First-principles data

| Formula | Space group | System | Method | V/N [Å³/atom] | lab value |
|---|---|---|---|---|---|
| β-zirconium nitride iodide | - | -0.5% biaxial strain in the (0001) plane | MACE-MPA-0+D3(BJ) (machine-learned potential) | 20.7 | - |
| δ′-dititanium nitride | I41/amd, #141 | -3% biaxial strain in the (001) plane | PET-OMat-S (machine-learned potential) | 12.2 | unstrained Ti2N (I41/amd): volume = 12.58 Å³/atom (diffraction) |